Task: estimate the PBEsol result for fluorite-type CuAl2 [Fm-3m, No. 225].
Answer: mass per unit volume 4.155 g/cm3, avg. NN distance r_NN 2.480 Å, lattice constant a 5.727 Å and mean distance d_avg of the 8 nearest atoms from the Cu site 2.480 Å
In the lab, CuAl2 (θ, tetragonal, I4/mcm) shows a density of 4.34 g/cm³.

Q: What does PBEsol give for zinc-blende CdSe [F-43m, No. 216] (+1.6% biaxial strain in the (001) plane)?
A: The mass per unit volume is 5.584 g/cm3, the avg. NN distance r_NN is 2.645 Å, the shortest Se–neighbor distance in the first coordination shell is 2.645 Å, the longest Se bond length in the first coordination shell is 2.645 Å and the strain along the (001) plane normal is -2.365 %.
In the lab, unstrained CdSe (zincblende, F-43m) shows a density of 5.7 g/cm³ (300 K).

Task: estimate the r2SCAN result for perovskite CsCdF3 (+2% biaxial strain in the (001) plane).
Answer: mass per unit volume 5.410 g/cm3, avg. NN distance r_NN 2.438 Å, shortest F–neighbor distance in the first coordination shell 2.215 Å, longest F bond length in the first coordination shell 2.289 Å and strain along the (001) plane normal -1.299 %
Experimentally, unstrained CsCdF3 (perovskite (cubic), Pm-3m) has a density of 5.639 g/cm³ (298 K, X-ray).

Task: estimate the PBEsol result for pyrite-type OsS2 [Pa-3].
Answer: mass per unit volume 9.576 g/cm3, avg. NN distance r_NN 2.281 Å, lattice constant a 5.609 Å and mean distance d_avg of the 6 nearest atoms from the Os site 2.342 Å
Measurements on it find a density of 9.47 g/cm³ (cubic) and a = 5.62 Å.

Q: What does PBEsol give for HfTi3H8 [I4/mmm, No. 139]?
A: The mass per unit volume is 6.205 g/cm3, the avg. NN distance r_NN is 1.916 Å, the lattice constant a is 4.587 Å, the cell length c is 8.398 Å, the mean interatomic distance between titanium and its 8 nearest neighbouring atoms is 1.911 Å and the mean interatomic distance between hafnium and its 8 nearest neighbouring atoms is 1.997 Å.

Task: estimate the PBEsol result for face-centered cubic Ir (+3% biaxial strain in the (001) plane).
Answer: mass per unit volume 21.94 g/cm3, avg. NN distance r_NN 2.718 Å, shortest Ir–neighbor distance in the first coordination shell 2.718 Å, longest Ir bond length in the first coordination shell 2.790 Å and strain along the (001) plane normal -2.358 %
In the lab, unstrained Ir (fcc, Fm-3m) shows a density of 22.42 g/cm³ (293 K).

Q: What does r2SCAN give for RuS2 [P42/mnm, No. 136]?
A: The mass per unit volume is 5.274 g/cm3, the avg. NN distance r_NN is 2.321 Å, the lattice constant a is 5.341 Å, the cell length c is 3.646 Å and the mean distance d_avg of the 3 nearest atoms from the S site is 2.329 Å.
Experiment gives RuS2 (laurite, pyrite type, Pa-3) a density of 6 g/cm³.

Task: estimate the PBEsol result for GaInP2 [P3m1, No. 156].
Answer: mass per unit volume 4.517 g/cm3, avg. NN distance r_NN 2.405 Å, lattice constant a 3.984 Å, cell length c 6.591 Å and mean distance d_avg of the 4 nearest atoms from the In site 2.504 Å